Relaxed structures from a DFT study of Cu on Sn's site in SnO2 (P42/mnm)

They can include metastable forms, forms that only their symmetry keeps from distorting, and reference structures, such as a clean host or a free molecule. Many lattices were held, and may come from another functional.

A supercell with the defect (1 Cu, 48 O and 23 Sn atoms, charge -1, net moment 2 μB), relaxed in r2SCAN:
72
Lattice="9.5296 0 0 0 9.5296 0 0 0 9.6208" pbc="T T T"
Cu 0 0.001 0
Sn 4.765 0 0
O 1.427 1.427 0
O 6.196 1.473 0
O 3.298 3.298 0
O 8.056 3.333 0
Sn 0 4.765 0
Sn 4.765 4.765 0
O 1.473 6.196 0
O 6.232 6.232 0
O 3.333 8.056 0
O 8.103 8.103 0
O 3.837 0.918 1.606
O 8.618 0.911 1.571
Sn 2.347 2.347 1.587
Sn 7.175 2.354 1.593
O 0.919 3.837 1.606
O 5.699 3.831 1.602
O 3.831 5.698 1.601
O 8.611 5.692 1.606
Sn 2.355 7.175 1.593
Sn 7.183 7.183 1.586
O 0.912 8.618 1.572
O 5.692 8.611 1.606
Sn 0 0 3.167
Sn 4.765 0 3.205
O 1.459 1.46 3.221
O 6.224 1.455 3.207
O 3.303 3.303 3.191
O 8.075 3.305 3.207
Sn 0 4.764 3.205
Sn 4.765 4.765 3.197
O 1.455 6.224 3.207
O 6.227 6.227 3.191
O 3.306 8.074 3.207
O 8.069 8.07 3.221
O 3.848 0.93 4.81
O 8.61 0.919 4.811
Sn 2.392 2.392 4.81
Sn 7.156 2.374 4.811
O 0.931 3.848 4.811
O 5.691 3.839 4.811
O 3.839 5.691 4.81
O 8.599 5.681 4.81
Sn 7.138 7.138 4.81
Sn 2.373 7.156 4.81
O 0.919 8.61 4.81
O 5.682 8.599 4.811
Sn 4.765 0 6.416
O 1.46 1.459 6.4
O 6.224 1.455 6.414
O 3.303 3.303 6.43
O 8.075 3.305 6.414
Sn 0 4.765 6.416
Sn 4.765 4.765 6.424
O 1.455 6.224 6.414
O 6.227 6.227 6.43
O 3.305 8.075 6.414
O 8.07 8.069 6.4
Sn 0 0 6.454
O 3.837 0.918 8.015
O 8.618 0.912 8.049
Sn 2.347 2.347 8.034
Sn 7.175 2.355 8.028
O 0.918 3.837 8.015
O 5.698 3.831 8.019
O 3.831 5.698 8.019
O 8.611 5.692 8.015
Sn 2.354 7.175 8.028
Sn 7.183 7.183 8.034
O 0.912 8.618 8.05
O 5.692 8.611 8.015

A supercell with the defect (1 Cu, 128 O and 63 Sn atoms, charge -1, net moment 2 μB), relaxed in r2SCAN:
192
Lattice="-9.5296 -9.5296 0 9.5296 -9.5296 0 0 -9.5296 12.8278" pbc="T T T"
O -1.48 -15.717 0
Sn -0.002 -14.296 0
O -3.304 -12.834 0
O 1.453 -12.831 0
O -6.188 -11.009 0
O -1.455 -10.984 0
O 3.301 -10.982 0
Sn -4.766 -9.532 0
Sn 0 -9.53 0
Sn 4.766 -9.527 0
O -8.1 -8.1 0
O -3.301 -8.077 0
O 1.455 -8.075 0
O 6.188 -8.05 0
O -6.228 -6.227 0
O -1.453 -6.228 0
O 3.304 -6.225 0
Sn -4.765 -4.765 0
Sn 0.002 -4.764 0
Sn 4.765 -4.765 0
O -3.302 -3.302 0
O 1.48 -3.342 0
O -1.43 -1.429 0
Cu 0 0 0
O -0.915 -18.144 1.558
Sn -2.357 -16.702 1.59
Sn 2.35 -16.709 1.583
O -3.834 -15.226 1.605
O 0.925 -15.21 1.604
O -5.696 -13.363 1.605
O -0.919 -13.356 1.606
O 3.837 -13.367 1.601
Sn -7.172 -11.887 1.59
Sn -2.381 -11.911 1.605
Sn 2.381 -11.911 1.604
Sn 7.18 -11.879 1.583
O 0.923 -10.453 1.609
O 5.68 -10.454 1.604
O -8.614 -10.445 1.558
O -3.827 -10.449 1.606
O -5.68 -8.605 1.604
O -0.923 -8.606 1.609
O 3.827 -8.611 1.606
Sn -2.381 -7.148 1.604
Sn 2.382 -7.148 1.605
O -3.837 -5.693 1.601
O 0.919 -5.703 1.606
O -0.925 -3.849 1.604
Sn 0 -19.059 3.137
O -3.31 -17.603 3.203
O 1.459 -17.601 3.212
O 3.304 -15.755 3.189
O -1.457 -15.749 3.203
Sn -4.765 -14.294 3.198
Sn 0 -14.294 3.205
Sn 4.765 -14.294 3.201
O -8.073 -12.84 3.203
O -3.305 -12.835 3.211
O 1.456 -12.833 3.211
O 6.225 -12.834 3.189
O -6.22 -10.986 3.203
O -1.455 -10.985 3.213
O 3.303 -10.985 3.211
O 8.071 -10.988 3.212
Sn -4.765 -9.53 3.205
Sn 0 -9.529 3.219
Sn 4.765 -9.53 3.205
O -3.303 -8.074 3.211
O 1.456 -8.074 3.213
O -1.455 -6.226 3.211
O 3.305 -6.224 3.211
Sn 0 -4.765 3.205
O 0.922 -19.982 4.783
O -0.923 -18.137 4.783
O 3.846 -18.13 4.811
Sn -2.378 -16.681 4.8
Sn 2.387 -16.672 4.798
O -3.839 -15.221 4.808
O 0.928 -15.213 4.811
O 5.69 -15.22 4.81
O -5.69 -13.368 4.808
O -0.924 -13.367 4.812
O 3.84 -13.369 4.81
O 8.601 -13.375 4.811
Sn -7.151 -11.908 4.8
Sn -2.381 -11.91 4.816
Sn 2.381 -11.911 4.815
Sn 7.143 -11.917 4.798
O -3.838 -10.454 4.812
O 0.923 -10.453 4.827
O 5.684 -10.458 4.811
O -0.923 -8.606 4.827
O 3.838 -8.605 4.812
Sn -2.381 -7.148 4.816
Sn 2.381 -7.149 4.816
O 0.924 -5.692 4.812
O -1.459 -20.519 6.404
Sn 0 -19.059 6.383
O -3.306 -17.603 6.408
O 1.459 -17.6 6.404
O 6.223 -17.603 6.419
O -6.222 -15.751 6.417
O -1.457 -15.752 6.408
O 3.308 -15.751 6.41
O 8.073 -15.752 6.419
Sn -4.765 -14.294 6.411
Sn 0 -14.294 6.414
Sn 4.765 -14.294 6.417
O -8.073 -12.836 6.408
O -3.308 -12.838 6.417
O 1.457 -12.836 6.419
O 6.222 -12.838 6.41
O -6.223 -10.986 6.408
O -1.459 -10.989 6.424
O 3.306 -10.986 6.419
Sn -4.765 -9.53 6.414
Sn 0 -9.529 6.445
Sn 4.765 -9.53 6.414
O 1.46 -8.07 6.424
Sn 0 -4.765 6.414
O -0.924 -22.897 8.016
Sn -2.381 -21.44 8.012
Sn 2.381 -21.44 8.012
O -3.838 -19.984 8.016
O 0.923 -19.983 8.001
O -5.684 -18.13 8.017
O -0.923 -18.136 8.001
O 3.838 -18.134 8.016
Sn -7.143 -16.672 8.03
Sn -2.381 -16.678 8.012
Sn 2.381 -16.678 8.012
Sn 7.152 -16.681 8.027
O -8.601 -15.213 8.017
O -3.84 -15.22 8.018
O 0.924 -15.221 8.016
O 5.69 -15.22 8.02
O -5.69 -13.369 8.017
O -0.928 -13.375 8.017
O 3.839 -13.368 8.02
Sn -2.387 -11.916 8.03
Sn 2.378 -11.907 8.027
O -3.846 -10.458 8.017
O 0.923 -10.452 8.045
O -0.922 -8.607 8.045
Sn 0 -23.824 9.623
O -3.305 -22.364 9.617
O 1.455 -22.362 9.616
O -1.456 -20.514 9.614
O 3.303 -20.514 9.617
Sn -4.765 -19.059 9.623
Sn 0 -19.059 9.609
Sn 4.765 -19.059 9.623
O -8.071 -17.6 9.616
O -3.303 -17.604 9.617
O 1.456 -17.604 9.615
O 6.22 -17.603 9.625
O -6.225 -15.754 9.639
O -1.455 -15.756 9.617
O 3.305 -15.754 9.617
O 8.073 -15.749 9.625
Sn -4.765 -14.294 9.627
Sn 0 -14.295 9.623
Sn 4.765 -14.294 9.63
O -3.304 -12.834 9.639
O 1.457 -12.84 9.625
O -1.459 -10.988 9.616
O 3.31 -10.986 9.625
Sn 0 -9.529 9.691
O 0.925 -24.74 11.223
O -0.919 -22.886 11.222
O 3.837 -22.896 11.227
Sn -2.382 -21.441 11.223
Sn 2.381 -21.44 11.223
O -3.827 -19.978 11.222
O 0.923 -19.983 11.219
O 5.68 -19.984 11.223
O -5.68 -18.134 11.223
O -0.923 -18.136 11.219
O 3.827 -18.14 11.222
Sn -7.18 -16.709 11.245
Sn -2.381 -16.678 11.224
Sn 2.381 -16.678 11.223
Sn 7.172 -16.702 11.238
O -3.837 -15.222 11.227
O 0.919 -15.232 11.222
O 5.696 -15.226 11.223
O -0.925 -13.379 11.223
O 3.834 -13.363 11.223
Sn -2.35 -11.879 11.245
Sn 2.357 -11.887 11.238
O 8.615 -18.144 11.27
O 0.915 -10.445 11.27

A supercell with the defect (1 Cu, 48 O and 23 Sn atoms, charge -1, net moment 2 μB), relaxed in HSE06:
72
Lattice="9.5124 0 0 0 9.5124 0 0 0 9.5805" pbc="T T T"
Cu 0 0 0
Sn 4.756 0 0
O 1.426 1.426 0
O 6.188 1.47 0
O 3.291 3.291 0
O 8.043 3.324 0
Sn 0 4.756 0
Sn 4.756 4.756 0
O 1.47 6.188 0
O 6.221 6.221 0
O 3.324 8.043 0
O 8.086 8.086 0
O 3.831 0.916 1.599
O 8.604 0.908 1.564
Sn 2.343 2.343 1.58
Sn 7.163 2.349 1.586
O 0.916 3.831 1.599
O 5.687 3.825 1.595
O 3.825 5.687 1.595
O 8.597 5.681 1.599
Sn 2.349 7.163 1.586
Sn 7.169 7.169 1.58
O 0.909 8.604 1.564
O 5.681 8.597 1.599
Sn 0 0 3.153
Sn 4.756 0 3.192
O 1.458 1.458 3.207
O 6.215 1.452 3.194
O 3.296 3.296 3.178
O 8.06 3.298 3.194
Sn 0 4.756 3.192
Sn 4.756 4.756 3.183
O 1.452 6.215 3.194
O 6.216 6.216 3.178
O 3.298 8.06 3.194
O 8.054 8.054 3.207
O 3.842 0.928 4.79
O 8.596 0.917 4.79
Sn 2.387 2.387 4.79
Sn 7.143 2.369 4.79
O 0.928 3.842 4.79
O 5.68 3.833 4.79
O 3.833 5.679 4.79
O 8.585 5.67 4.79
Sn 2.369 7.143 4.79
Sn 7.125 7.125 4.79
O 0.917 8.596 4.79
O 5.67 8.585 4.79
Sn 0 0 6.427
Sn 4.756 0 6.389
O 1.458 1.458 6.374
O 6.215 1.452 6.387
O 3.296 3.296 6.402
O 8.06 3.298 6.387
Sn 0 4.756 6.389
Sn 4.756 4.756 6.398
O 1.452 6.215 6.387
O 6.216 6.216 6.402
O 3.298 8.06 6.387
O 8.054 8.054 6.374
O 3.831 0.916 7.981
O 8.604 0.909 8.016
Sn 2.343 2.343 8.001
Sn 7.163 2.349 7.994
O 0.916 3.831 7.981
O 5.687 3.825 7.986
O 3.825 5.687 7.986
O 8.597 5.681 7.981
Sn 2.349 7.163 7.994
Sn 7.169 7.169 8.001
O 0.908 8.604 8.017
O 5.681 8.597 7.981

A supercell with the defect (1 Cu, 48 O and 23 Sn atoms, charge -1, net moment 2 μB), relaxed in PBEsol:
72
Lattice="9.5435 0 0 0 9.5435 0 0 0 9.6478" pbc="T T T"
Cu 0 0 0
Sn 4.772 0 0
O 1.428 1.428 0
O 6.205 1.479 0
O 3.3 3.3 0
O 8.064 3.339 0
Sn 0 4.772 0
Sn 4.772 4.772 0
O 1.479 6.205 0
O 6.244 6.244 0
O 3.339 8.064 0
O 8.115 8.115 0
O 3.844 0.918 1.611
O 8.636 0.908 1.571
Sn 2.349 2.349 1.591
Sn 7.188 2.355 1.597
O 0.918 3.844 1.611
O 5.706 3.837 1.606
O 3.838 5.706 1.606
O 8.626 5.699 1.611
Sn 2.356 7.187 1.597
Sn 7.195 7.195 1.591
O 0.909 8.635 1.572
O 5.699 8.626 1.611
Sn 0 0 3.176
Sn 4.772 0 3.214
O 1.463 1.464 3.231
O 6.237 1.458 3.216
O 3.306 3.306 3.198
O 8.086 3.307 3.216
Sn 0 4.771 3.214
Sn 4.772 4.772 3.205
O 1.458 6.236 3.216
O 6.238 6.238 3.198
O 3.308 8.085 3.216
O 8.079 8.08 3.231
O 3.857 0.932 4.824
O 8.625 0.919 4.824
Sn 2.397 2.397 4.824
Sn 7.167 2.377 4.824
O 5.697 3.846 4.824
O 0.932 3.857 4.824
O 3.846 5.697 4.824
O 8.612 5.686 4.824
Sn 7.146 7.146 4.824
Sn 2.377 7.167 4.824
O 0.919 8.625 4.824
O 5.686 8.612 4.824
Sn 4.771 0 6.434
O 1.464 1.463 6.417
O 6.236 1.458 6.432
O 3.306 3.306 6.449
O 8.085 3.308 6.432
Sn 0 4.772 6.434
Sn 4.772 4.772 6.443
O 1.458 6.237 6.432
O 6.238 6.238 6.449
O 3.307 8.086 6.432
O 8.08 8.079 6.417
Sn 0 0 6.472
O 3.844 0.918 8.037
O 0.918 3.844 8.037
O 5.706 3.838 8.042
O 3.837 5.706 8.042
O 8.626 5.699 8.037
O 5.699 8.626 8.037
O 8.635 0.909 8.076
Sn 2.349 2.349 8.057
Sn 7.187 2.356 8.051
Sn 2.355 7.188 8.051
Sn 7.195 7.195 8.057
O 0.908 8.636 8.077
